1. spinel CdCr$_2$Se$_4$ (Fd$\bar{3}$m): optB88-vdW formation energy -0.6 eV per atom
2. lacunar spinel AlV$_4$S$_8$ (F$\bar{4}$3m): vdW-DF3-opt2 magnetic moment 0.1 μB per atom
3. HoPt$_2$ (Fd$\bar{3}$m): BLYP lattice constant a 7.802 Å; vs measured: a = 7.586 Å (diffraction)
4. CuP2 (P21/c): DFT (r2SCAN) volume 16 Å³ per atom; vs measured: volume = 16.14 Å³/atom (diffraction)
5. Nd$_3$Ni$_{13}$B$_2$ (P6/mmm): optB88-vdW (remark: 4f moments left out) magnetic moment 0.1 μB per atom; vs measured: Nd3Ni13B2 (phase not stated): saturation moment per atom = 0.381 μB (4.2 K, at 9 T)
6. MgO (Fm-3m): DFT (LDA) lattice constant a 4.160 Å; vs measured: a = 4.2 Å (rock salt, powder XRD)
7. trippkeite (CuAs$_2$O$_4$): hybrid DFT (HSE06) calculated band gap 3.4 eV
8. monoclinic PbCrO$_4$: B3LYP lattice constant a 6.986 Å, lattice constant b 7.717 Å, lattice constant c 8.837 Å, cell angle β 126.62 degrees; vs measured: b = 7.438 Å (single crystal, single-crystal X-ray diffraction, on the paper's own axes)
9. β-SiC, single point on the r2SCAN geometry: RPA bulk modulus 224 GPa; vs measured: bulk modulus = 221 GPa (zinc-blende (B3, 3C), powder, 300 K, in situ synchrotron XRD)
10. CsSmCdSe$_3$ (Cmcm): DFT-PBE lattice constant a 4.363 Å, lattice constant b 16.366 Å, lattice constant c 11.357 Å; vs measured: a = 4.3, b = 15.779, c = 11.201 Å (153 K, diffraction, on the paper's own axes)
11. rock salt YbSe: PET-OMat, Reuss's bound at 300 K, on a structure that the potential relaxed and DFT didn't bulk modulus 78 GPa; vs measured: bulk modulus = 61 GPa
12. rock salt RbBr: RPBE calculated band gap 4.3 eV; vs measured: band gap = 7.4 eV (rocksalt)
13. SrIn$_2$As$_2$ (P6$_3$/mmc): RPBE volume 30 Å³ per atom
14. LiN3 (C2/m): DFT (r2SCAN) volume 11 Å³ per atom
15. hexagonal close-packed Y: vdW-DF3-opt2 bulk modulus 43 GPa; vs measured: bulk modulus = 40 GPa (hcp, equation of state fit)
16. defect chalcopyrite ZnIn$_2$Te$_4$: r2SCAN+D3 formation energy -0.5 eV per atom
17. Mg3(BO3)2 (Pnnm): revPBE+D3 static dielectric constant 7; vs measured: static permittivity = 7.2 (powder, microwave dielectric measurement)
18. LiBa$_4$Ga$_5$Se$_{12}$ (P$\bar{4}$2$_1$c): vdW-DF-cx volume 27 Å³ per atom; vs measured: volume = 27.35 Å³/atom (93 K, diffraction)
19. tetragonal spinel LiZnNbO4 (P4322), on the r2SCAN+rVV10 structure: DFT (r2SCAN) electronic permittivity 4.23
20. rock salt EuTe: revPBE magnetic moment 3.5 μB per atom
21. chalcopyrite AgGaS2 (I-42d): PBE+D3 static dielectric constant 10; vs measured: static permittivity = 8.37 (chalcopyrite)
22. inverse spinel CoGa$_2$O$_4$ (Imma): optB88-vdW volume 10 Å³ per atom
23. AlVTe$_2$O$_8$ (P2$_1$/c): revTPSS formation energy -1.8 eV per atom
24. CuSO4 (Pnma): PBE+D3 formation energy -1.0 eV per atom; vs measured: formation enthalpy = -771.4 kJ/mol (chalcocyanite, 298.15 K)